{"formula": "w-boron nitride", "case": "-0.8% uniaxial strain along [11-20]", "xc": "GGA-PBE", "static dielectric constant ε_0": 6.9, "expt.": "unstrained BN (phase not stated): static permittivity 7.1 (298 K, from infrared measurement)"}
{"formula": "W3Co8Al", "sg": "R3m", "xc": "GGA-PBE", "net magnetic moment μ [Bohr magnetons per atom]": 0.41}
{"formula": "CuAlAsCl", "sg": "R3m", "case": "+1.2% biaxial strain in the (0001) plane", "xc": "GGA-PBEsol", "electron effective mass m* [m_e]": 0.19}
{"formula": "Bi2WTe6", "sg": "R-3", "case": "at 1.5 GPa", "xc": "GGA-PBE", "volume [A^3/atom]": 31.3}
{"formula": "W2Mo2S3Te5", "sg": "Pm", "case": "+1.5% uniaxial strain along [100], other dimensions held", "xc": "PBE+D3(BJ)", "theoretical bandgap energy [eV]": 0.62}
{"formula": "Sc3YAlN5", "sg": "R3m", "xc": "GGA-PBE", "remark": "without LO-TO splitting", "highest optical phonon frequency at Γ [cm^-1]": 652}
{"formula": "Ag3AsO3", "sg": "R3c", "case": "+1% biaxial strain in the (0001) plane", "xc": "GGA-PBEsol", "length of lattice vector a [Å]": 8.084, "c lattice constant [Å]": 10.30, "crystal density [g/cm3]": 7.629, "average nearest-neighbour interatomic distance [Å]": 1.977, "shortest bond length from Ag to its first coordination sphere [Å]": 2.236, "d_max from Ag to its first coordination shell [Å]": 2.541}
{"formula": "LuYIn4Ga2", "sg": "Pmm2", "xc": "r²SCAN", "near-Fermi-level density of states (DOS, window half-width ≈ 0.2 eV) [states/eV per atom]": 0.384}
{"formula": "TaNb2AsO10", "sg": "Pm", "case": "-1% uniaxial strain along [010]", "xc": "PET-OMAD-S (machine-learned potential)", "total energy per atom referenced to zero strain [meV/atom]": 0.853, "uniaxial stress (tension positive) [GPa]": -2.060}
{"formula": "AuAg", "sg": "P-6m2", "xc": "revPBE", "density of states at the Fermi energy [states/eV per atom]": 0.289, "average Fermi velocity [10⁵ m/s]": 13.15}
{"formula": "LaPdSn", "sg": "F-43m", "xc": "DFT-LDA", "near-Fermi-level density of states (DOS, window half-width ≈ 0.2 eV) [states/eV per atom]": 1.642, "average Fermi velocity [10⁵ m/s]": 2.031}
{"formula": "Cu2InGaSe4", "sg": "I-4", "case": "-2% biaxial strain in the (001) plane", "xc": "PET-MAD-S 1.6 (machine-learned potential)", "total energy per atom referenced to zero strain [meV/atom]": 3.693, "average in-plane stress (σ_xx + σ_yy)/2 (tensile > 0) [GPa]": -1.286}
{"formula": "Zr2InC MAX phase", "xc": "PET-OMat-S (machine-learned potential)", "ΔE_f [eV atom⁻¹]": -0.74}
{"formula": "Ba2NbSnO6", "sg": "I4/m", "xc": "TPSS", "near-Fermi-level density of states (DOS, window half-width ≈ 0.2 eV) [states/eV per atom]": 0.185}
{"formula": "Ti2S3Se", "case": "sheet", "xc": "revTPSS", "E_vac − E_CBM [eV]": 5.91}
{"formula": "CdHgS2", "sg": "P3m1", "xc": "rev-vdW-DF2", "volume [A^3/atom]": 26.0}
{"formula": "TiTaRuCo5", "sg": "Pmm2", "case": "-1% biaxial strain in the (100) plane", "xc": "MACE-MPA-0 (machine-learned potential)", "total energy per atom referenced to zero strain [meV/atom]": 2.090, "average in-plane stress (σ_xx + σ_yy)/2 (tensile > 0) [GPa]": -2.744}
{"formula": "mu-Ta7Fe6", "xc": "r²SCAN", "near-Fermi-level density of states (DOS, window half-width ≈ 0.4 eV) [states/eV per atom]": 0.833, "spin polarization ratio near the Fermi energy [%]": 3.92, "max. atomic spin moment m_s [μB]": 1.912}
{"formula": "Fe3Si", "sg": "Fm-3m", "case": "at 10 GPa", "xc": "r²SCAN", "remark": "doubtful", "volume [A^3/atom]": 10.7, "expt.": "Fe3Si (Fm-3m) at ambient pressure: volume 11.24 Å³/atom (diffraction)"}
{"formula": "Cs2SeBr6", "sg": "Fm-3m", "case": "-0.5% biaxial strain in the (001) plane", "xc": "GGA-PBE", "total energy per atom referenced to zero strain [meV/atom]": 0.122, "average in-plane stress (σ_xx + σ_yy)/2 (tensile > 0) [GPa]": -0.115}
{"formula": "Ru3Co2NiAl6", "sg": "Cmmm", "xc": "r²SCAN", "ΔE_f [eV atom⁻¹]": -0.67}
{"formula": "SbPO5", "sg": "C2/c", "case": "+2.4% shear strain between [010] and [100]", "xc": "DFT-LDA", "electron effective mass m* [m_e]": 0.66}
{"formula": "MgZn2O3", "sg": "Imm2", "xc": "HSE06@PBE", "theoretical bandgap energy [eV]": 3.14, "expt.": "MgZn2O3 (alloy, P63mc): band gap 3.99 eV (film, optical transmission)"}
{"formula": "cadmium(II) iodide", "case": "nanosheet", "xc": "r²SCAN", "length of lattice vector a [Å]": 4.287, "average nearest-neighbour interatomic distance [Å]": 3.013, "out-of-plane distance between the outermost atoms [Å]": 3.438, "shortest bond length from I to its first coordination sphere [Å]": 3.013, "d_max from I to its first coordination shell [Å]": 3.013}
{"formula": "CsBiF4", "sg": "R-3m", "xc": "r²SCAN", "volume [A^3/atom]": 19.8}
{"formula": "TiGeSi2O8", "sg": "Imm2", "xc": "r²SCAN", "volume [A^3/atom]": 8.9}
{"formula": "Ga2B2N3Sb", "sg": "Pmm2", "case": "at 2 GPa", "xc": "rev-vdW-DF2", "theoretical bandgap energy [eV]": 0.00}
{"formula": "W2CuAl5", "sg": "P4/mmm", "case": "+1.6% biaxial strain in the (110) plane", "xc": "GGA-PBE", "remark": "doubtful: the result may have an error that comes from the set-up or the analysis", "total energy per atom referenced to zero strain [meV/atom]": 8.118}
{"formula": "GaAlSb2", "sg": "P-4m2", "case": "+2% uniaxial strain along [110]", "xc": "DFT-LDA", "softest optical mode frequency at q = 0 (negative if unstable) [cm^-1]": 58.08}
{"formula": "MgCd2Zn2Se5", "sg": "C2/m", "xc": "GGA-PBE", "remark": "doubtful", "near-Fermi-level density of states (DOS, window half-width ≈ 0.2 eV) [states/eV per atom]": 0.115}
{"formula": "YLaSiGeO7", "sg": "P1", "case": "+1.2% biaxial strain in the (010) plane", "xc": "GGA-PBEsol", "total energy per atom referenced to zero strain [meV/atom]": 2.132, "average in-plane stress (σ_xx + σ_yy)/2 (tensile > 0) [GPa]": 2.000}
{"formula": "cubic ZrO2", "sg": "Fm-3m", "xc": "GGA-PBEsol", "electron effective mass m* [m_e]": 0.76}